First-principles data

r2SCANh, of the electrons alone, at long wavelengths run on wurtzite ZnO finished: birefringence Δn = 0.014, optical index n = 1.978; vs experimental value: size of the birefringence = 0.016 (zincite, at 589 nm, uniaxial positive), refractive index = 2.029 (wurtzite, one of two listed values)
r2SCAN meta-GGA run on Y3VO6 in Cmc21, (131) surface (remark: may be polar) finished: γ_surf = 1.21 J/m²
HSE06 hybrid DFT run on Sc₂GeI₂ in R3̄m finished: calculated smallest direct gap = 1.18 eV
r2SCAN meta-GGA run on In₂BP₃O₁₂ in P6₃/m, (101̄2)-oriented surface finished: γ_surf = 0.95 J/m²
HSE06 hybrid DFT run on Sc₄C₃ in I4̄3d finished: IR intensity of the strongest mode (HSE06) = 5968 km/mol per formula unit, HSE06 total integrated infrared absorption intensity per unit volume = 184.60 km/mol per Å³, HSE06 intensity of the strongest IR band as a share of the total IR intensity = 35 %, highest Γ-point phonon frequency without LO–TO splitting (HSE06) = 618 cm^-1
r2SCAN meta-GGA run on Y₂PS in R3̄m finished: shear modulus G = 62 GPa, Young's modulus = 153 GPa
an independent-particle absorption spectrum (r2SCAN, shifted to HSE06's gap) run on GdScO3 in Pnma finished: calculated absorption onset offset E_onset − Eg = 0.10 eV, birefringence at 589 nm = 0.049, index of refraction at 589 nm = 2.05; vs experimental value: GdScO3 (Pnma): refractive index = 2.17 (film, ellipsometry at 400 nm)
G0W0 with spin-orbit coupling run on AlAsO4 in I-4 finished: calculated band-gap energy = 8.57 eV